DFT results

Na2YBiSe4 in P2/m by DFT (r2SCAN) -> computed bandgap energy 2.1 eV
SrSiN2 in I-42d, at the lattice parameters of SrGeN2 by DFT (PBEsol) -> computed smallest valence-to-conduction band gap at the same k-point 3.118 eV [expt.: unstrained SrSiN2 (P21/c): optical gap = 4.2 eV (roughly, at an unstated temperature)]
Zn6S5Te in Cm by vdW-DF (remark: doubtful: it includes the strain energy of another functional's geometry) -> enthalpy of formation -0.8 eV atom⁻¹
calcium magnesium oxide in Pmmn, +0.8% (001) biaxial strain by r²SCAN+D3(BJ)-ATM -> volume per atom 12 Å³ per atom